PBEsol predicts that ordered Sr0.5Ca0.5S2 in P2/c, #13 has a V/N of 23.7 Å³ per atom.

PBEsol gives Ba2SrO3 in Cmcm, #63 (at 1.5 GPa) a lowest optical phonon frequency at Γ (imaginary shown as negative) of 90.49 1/cm, a mean electronic dielectric constant ε_∞ of 4.525 and a mean long-wavelength refractive index of 2.127.

rVV10 predicts that ScSnSbTe4 in R3m, #160 (+2% uniaxial strain along [0001], other dimensions held) (remark: without LO-TO splitting) has a maximum zone-center phonon frequency (no LO-TO splitting) of 211 1/cm.

PBEsol gives SrAgO2 in Cmmm, #65 (remark: without LO-TO splitting) a maximum zone-center phonon frequency (no LO-TO splitting) of 455 1/cm.

r²SCAN gives HgGa4Sb4S in R3m, #160 a polycrystalline shear modulus in the Voigt-Reuss-Hill approximation of 30.79 GPa, a Young's modulus (Voigt–Reuss–Hill average) of 77.42 GPa, a C11 of 98.64 GPa, a C12 of 31.08 GPa, a C13 of 27.19 GPa and a C33 of 110.7 GPa.

PBEsol gives ordered Ba0.5Sr1.5SnS4 in C2, #5 a hole eff. mass (directional harmonic avg.) of 0.683 m₀, a polycrystalline shear modulus in the Voigt-Reuss-Hill approximation of 16.18 GPa, a Young's modulus (Voigt–Reuss–Hill average) of 41.24 GPa, a highest phonon frequency at q = 0 for the cell used in the calculation of 351.0 1/cm, an energy of mixing ΔE_mix (reference states: Sr2SnS4 and Ba2SnS4, both in space group Ama2) of 2.467 meV atom⁻¹ and a Poisson's ratio from the Hill-averaged bulk and shear moduli of 0.274.

SG4 predicts that CsK2InCl6 in R3, #146 (-2% biaxial strain in the (0001) plane) has a computed E_gap of 3.87 eV.

TM gives In2GaAs2Sb in P3m1, #156 (-0.8% uniaxial strain along [0001]) a near-Fermi-level density of states (DOS, window half-width ≈ 0.2 eV) of 0.059 states/eV per atom, an energy relative to the unstrained structure of -0.133 meV atom⁻¹ and a uniaxial stress (+ tensile, − compressive) of -0.447 GPa.

r²SCAN gives Ba2PtH4 in I4/mmm a V/N of 17.4 Å³ per atom.

PET-OMat-S+D3(BJ) (machine-learned potential) gives AgLaTe2 in R-3m a C44 of 7.37 GPa, a Poisson's ratio from the Hill-averaged bulk and shear moduli of 0.382, a longitudinal wave speed c_L in a polycrystal of 3.052 km/s, a shear sound speed (polycrystalline) of 1.335 km/s and a θ_D from elastic constants of 144.1 K.

HSE06 gives ordered Mg0.5Zn0.5S0.75Te0.25 in P3m1, #156 (at 4 GPa) a computed min. direct gap of 1.163 eV.

PBEsol gives Rb2ZrClI3Br2 in Cm, #8 (remark: doubtful) a CBM effective mass of 1.25 m₀.

In experiments on unstrained LaAlO3 (R-3c), the volume is 11.05 Å³/atom (diffraction). PET-OMAD-S (machine-learned potential) predicts that rhombohedral LaAlO3 in R-3c (+1.6% uniaxial strain along [0001]) has a V/N of 11.1 Å³ per atom.

r²SCAN predicts that HfVCSi in Pmn21, #31 (remark: doubtful: it includes the strain energy of another functional's geometry) has a ΔH_f of -0.44 eV per atom.

MACE-MPA-0 (machine-learned potential) predicts that CsScO2 in P63/mmc has a polycrystalline shear modulus in the Voigt-Reuss-Hill approximation of 49.55 GPa, a Young's modulus (Voigt–Reuss–Hill average) of 126.0 GPa, a C11 of 202.4 GPa, a C12 of 66.80 GPa, a C13 of 35.61 GPa and a C33 of 159.6 GPa.

PET-OMat-S (machine-learned potential) predicts that TiCuCoAl in F-43m, #216 has a polycrystalline shear modulus in the Voigt-Reuss-Hill approximation of 52.54 GPa, a Young's modulus (Voigt–Reuss–Hill average) of 141.6 GPa, a C11 of 188.4 GPa, a C12 of 138.4 GPa, a C44 of 85.99 GPa and a Poisson's ratio from the Hill-averaged bulk and shear moduli of 0.348.

MACE-MPA-0 (machine-learned potential) gives LaAu2Zn2 in I4/mmm, #139 (+1% uniaxial strain along [001]) (remark: without LO-TO splitting) a maximum zone-center phonon frequency (no LO-TO splitting) of 140 1/cm.

PBEsol predicts that MgY3N in Pmmm has a V/N of 22.9 Å³ per atom.

PBEsol gives FrK3Br4 in Cmmm (on the lattice of FrK3Cl4) a computed E_gap of 4.25 eV.

r²SCAN gives CdAu2Al in Cm a ρ of 12.37 g/cm^3, a mean nearest-neighbour (NN) spacing of 2.714 Å, a lattice parameter along the a axis of 9.335 Å, a unit cell dimension b of 3.478 Å, a unit-cell parameter c of 4.569 Å and a lattice parameter β (conventional cell) of 105.2 degrees.

AM05 gives CdSbO2I in P21/m, #11 (remark: without LO-TO splitting) a maximum zone-center phonon frequency (no LO-TO splitting) of 537 1/cm.

r²SCAN gives Ti3ReNi2 in P4/mmm, #123 (-1.5% uniaxial strain along [100]) a unit-cell parameter c of 8.839 Å, a ρ of 8.901 g/cm^3, a mean nearest-neighbour (NN) spacing of 2.609 Å, a minimum first-shell distance around Ni of 2.582 Å, a first-shell Ni bond distance (max.) of 3.100 Å and a strain averaged over the two transverse directions of 0.545 %.

PET-MAD-S 1.6 (machine-learned potential) gives Au2InScSe3S in P1, #1 (remark: without LO-TO splitting) a maximum zone-center phonon frequency (no LO-TO splitting) of 336 1/cm.

PET-MAD-S 1.6 (machine-learned potential) gives LiAgLuBiTe4 in P2/m, #10 a θ_D from elastic constants of 169.9 K.

r²SCAN gives CaLuS2 in P4/mmm, #123 a ρ of 5.590 g/cm^3, a mean nearest-neighbour (NN) spacing of 2.747 Å, a lattice parameter along the a axis of 3.885 Å, a unit-cell parameter c of 5.494 Å and an average Lu-site bond length (6 nearest neighbors) of 2.747 Å.

HSE12s gives TaNb in Fd-3m a computed E_gap of 0.00 eV.

r²SCAN+SOC gives Sc2PdAu3 in P4mm, #99 a ΔH_f of -0.91 eV per atom.

HISS predicts that Ag4Pd4Ge in I4/mmm, #139 has a V/N of 16.2 Å³ per atom.

HLE16 gives ordered Mg0.5Hg0.5Se0.25Te0.75 in P-4m2, #115 (remark: doubtful) a mean electronic dielectric constant ε_∞ of 6.494 and a mean long-wavelength refractive index of 2.548.

r²SCAN predicts that ZrTaNb2 in Fm-3m has a near-Fermi-level density of states (DOS, window half-width ≈ 0.2 eV) of 1.602 states/eV per atom, a Fermi-surface average of v_F of 4.581 10⁵ m/s, a polycrystalline shear modulus in the Voigt-Reuss-Hill approximation of 29.79 GPa, a Young's modulus (Voigt–Reuss–Hill average) of 84.01 GPa, a C11 of 201.7 GPa and a C12 of 132.4 GPa.

In the lab, Rb (Im-3m) shows a bulk modulus of 2.66 GPa (298 K, isothermal). PBEsol gives hcp elemental rubidium in P63/mmc, #194 a bulk elastic modulus of 3 GPa.

PBEsol predicts that ordered LiBa0.5Sr0.5As in P-3m1, #164 has a ΔH_f of -1.02 eV per atom.